First-principles data

Formula  Space group  System  Method  Remark  Result  experimental value
Bi2Te3 (dibismuth tritelluride)  -  free-standing 2D crystal  DFT-HSE06  -  theoretical maximum bandgap in the neighbourhood of the Fermi energy 1.440 eV; theoretical occupied-unoccupied gap 1.440 eV  -
Ba2SrHfTi2O9  P3m1, trigonal  -  DFT-PBE  -  theoretical bandgap 2.20 eV  -
Si2GeN4  P21/m  O substituting for N (site 2 of 4), 1 in 16  DFT-r2SCAN  -  ΔE_sub 1.08 eV  -
NbMoReS6  Cm  sheet, 1 layer  r2SCAN+D3(BJ)-ATM  -  electron affinity χ 4.61 eV  -
AlTaO4  I41md  Sn substituting for Al, 1 in 6  DFT-r2SCAN  doubtful: it includes the strain energy of another functional's geometry  ΔE_sub 5.64 eV  -
Cd4TeSe2S  P-42m, tetragonal  -  Stillinger-Weber (force field)  -  K_0 52 GPa  -
InGaN2  P3m1, trigonal  Pb_Ga defect, substituted fraction x = 1/9  DFT (LDA)  -  theoretical maximum bandgap in the neighbourhood of the Fermi energy 0.329 eV; theoretical occupied-unoccupied gap 0.000 eV  In0.5Ga0.5N (alloy, wurtzite, P63mc): band gap = 1.75 eV (film, 295 K, optical absorption)
NiSb2 (nickel diantimonide)  Pnnm, orthorhombic  Pb_Sb defect, substituted fraction x = 1/16  revPBE  -  density of states N(E) averaged over approximately E_F ± 0.4 eV 0.442 states/eV per atom  -
Ag2CeYSe4  C2/m, monoclinic  (100)-oriented surface, d_slab = 18.5 Å  DFT-PBEsol  -  largest on-site spin moment 0.937 μB  -
Hf3Ta2S6Se4  P3m1, trigonal  Bi_Se defect (site 4 of 4), substituted fraction x = 1/12  PET-OMAD-S (machine-learned potential)  doubtful: it includes the strain energy of another functional's geometry  ΔE_sub 2.33 eV  -
rhombohedral moly disulfide  -  free-standing 2D crystal, 2-layer slab  DFT (LDA)  doubtful  m_e* 0.76 m0  -
L12 MnNi3  Pm-3m  -  DFT (LDA)  -  net magnetization 1.20 μB/atom  saturation moment per atom = 1.02 μB (Cu3Au type (L1_2))
Ti8C5  R-3m, rhombohedral  neutral Va_C defect (site 1 of 3), supercell of 26 atoms  DFT-PBE  -  mean radial shift ⟨Δr⟩ of the defect's first neighbours (negative if inward) 0.060 angstrom; displacement d_max of the most displaced host atom 0.064 angstrom  -
Sn4GeSi4C3  Cm, monoclinic  -  DFT-PBE  -  formation energy from the elements 0.45 eV per atom  -
Zn3InAlO6  R3m, rhombohedral  Tl_Zn defect (site 1 of 3), substituted fraction x = 1/12  PBEsol+D3(BJ)  doubtful  net magnetic moment of the simulation cell (spin only) 0.113 μB; largest on-site spin moment 0.018 μB  -
Si3Ge2Sn  P3m1  (11-20) surface, 8.1 Å film, hydrogen-capped  DFT (LDA)  -  theoretical lowest direct band-gap energy E_dir 1.183 eV  -
Sb6SeTe8  Cm, monoclinic  neutral Va_Te defect (site 4 of 5), supercell of 30 atoms  PBE+D3(BJ)  -  theoretical occupied-unoccupied gap 0.125 eV  -
O'3-sodium nickel dioxide  C2/m, monoclinic  (100)-oriented surface, d_slab = 7.5 Å  DFT-PBEsol  doubtful: the average over energy may be far from the value at the Fermi level itself, and can even change the other way  near-E_F spin polarization -50.30 %  -
Li2TaNbO6  R-3, rhombohedral  (11-20)-oriented surface, d_slab = 7.7 Å  HSE06@PBE  -  electron affinity χ 3.40 eV  -
AgCu2AuSn2  I4mm, tetragonal  -  DFT-PBEsol  -  formation energy from the elements -0.05 eV per atom  -
bcc Fe  Im-3m  (111) surface, 8.1 Å film  DFT-PBE  doubtful: it includes the strain energy of another functional's geometry  surface energy σ 2.79 J m-2  Fe (Im-3m): mean surface energy = 1.95 J/m²
FeNiZnSn  P4mm, tetragonal  -  DFT-PBE  -  formation energy from the elements 0.08 eV per atom  -
3R-MoSSe  R3m, rhombohedral  free-standing 2D crystal, 4-layer slab  PET-MAD-S 1.6+D3(BJ) (machine-learned potential)  -  cleaving energy 0.52 J m-2  -
LaAu  Cmcm  -  DFT-PBEsol  -  density of states N(E) averaged over approximately E_F ± 0.2 eV 0.725 states/eV per atom; average band velocity magnitude at E_F 4.382 10⁵ m/s  -